Simulation summary

With HSEsol, we obtain for ordered Hf0.25Ti0.25Zr0.5O2 in I-42m a calculated smallest direct gap of 5.181 eV. Calculations on Bi2Te2S in R3m with HSE06@PBE yield a calculated smallest direct gap of 0.967 eV. Experiment gives Bi2Te2S (R-3m) a band gap of 0.22 eV (polycrystal, from the Seebeck coefficient against temperature). With DFT (PBE), we obtain for KBiZr2O6 in Pmm2 (at 5 GPa) a calculated smallest direct gap of 3.502 eV. Calculations on KAg2SbTe4 in I-42m with DFT (PBEsol) yield a calculated smallest direct gap of 0.289 eV. Calculations on alpha-GeS with LDA+SOC yield a calculated smallest direct gap of 1.222 eV. Experimentally, it has a smallest direct gap of 1.7 eV (single crystal, 20 K, photoreflectance). With DFT-LDA, we obtain for HfSnO4 in P4/mmm a calculated smallest direct gap of 0.665 eV. Calculations on InAl5Sb6 in Pmm2 with HSE06@PBE yield a calculated smallest direct gap of 1.746 eV. Calculations on CaZnO2 in P3m1 (+2% (0001) biaxial strain, out-of-plane dimension fixed) with PBE0@PBE yield a calculated smallest direct gap of 4.533 eV. With HSE06@PBE, we obtain for Mg4SnSiO8 in F-43m a calculated smallest direct gap of 4.982 eV. With mBJ, we obtain for MgZn2O3 in P3m1 (at 4 GPa) a calculated smallest direct gap of 3.048 eV. As measured, MgZn2O3 (alloy, P63mc) has a band gap of 3.99 eV (film, optical transmission). With PBE0, we obtain for PbGeSe3 in Cm a calculated smallest direct gap of 0.797 eV. Calculations on ordered Ga0.375Al0.625As in P3m1 with r2SCAN meta-GGA yield a calculated smallest direct gap of 1.315 eV. Calculations on PbCd4S5 in C2/m with HSE06 hybrid DFT yield a calculated smallest direct gap of 2.451 eV. With r2SCAN0, we obtain for NaLaSn2O6 in Fm-3m (under an applied pressure of 2.5 GPa) a calculated smallest direct gap of 4.967 eV. Calculations on Ga2BAl3N6 in P31m (-2% biaxial strain in the (0001) plane) with HSE06@PBE yield a calculated smallest direct gap of 5.022 eV. Calculations on CsPbBr2I in Amm2 (+3% uniaxial strain along [100]) with DFT (PBE) yield a calculated smallest direct gap of 1.503 eV.